| Crystal | Space group | System | Functional | Result | experimental value |
|---|---|---|---|---|---|
| HfWS4 | P-4m2 | - | GGA-PBEsol | DOS near EF (about ±0.2 eV) 0.696 states/eV per atom | - |
| gamma-VH2 | Fm-3m | - | GGA-PBEsol | DOS near EF (about ±0.2 eV) 0.466 states/eV per atom; mean Fermi velocity ⟨vF⟩ 3.475 10⁵ m/s | - |
| CaF2-type CoSi2 | - | - | LDA | DOS near EF (about ±0.2 eV) 0.333 states/eV per atom; mean Fermi velocity ⟨vF⟩ 7.589 10⁵ m/s | - |
| CsCl-type FeAl | - | - | GGA-PBEsol | DOS near EF (about ±0.2 eV) 1.075 states/eV per atom; mean Fermi velocity ⟨vF⟩ 3.248 10⁵ m/s; electron spin polarization in an energy window around EF -72.15 %; maximum local spin moment 0.689 Bohr magnetons; isotropically averaged Drude plasma energy 5.906 eV; ρ0λ averaged over transport directions 5.949 10⁻¹⁶ Ω m² | ordered moment = 0 μB (for Fe) |
| Ag4CuAl5 | P-6m2 | -1.5% [0001] uniaxial strain | LDA | DOS near EF (about ±0.2 eV) 0.270 states/eV per atom | - |
| InBNSb | Cm | under an applied pressure of 0.5 GPa | LDA | DOS near EF (about ±0.2 eV) 0.312 states/eV per atom; mean Fermi velocity ⟨vF⟩ 7.084 10⁵ m/s | - |
| tetragonal CsO2 | - | - | r²SCAN | DOS near EF (about ±0.2 eV) 2.190 states/eV per atom; mean Fermi velocity ⟨vF⟩ 0.891 10⁵ m/s | - |
| ordered Ta0.75Nb0.25C | Cmmm | +3% (001) biaxial strain | SCAN | DOS near EF (about ±0.2 eV) 0.327 states/eV per atom | - |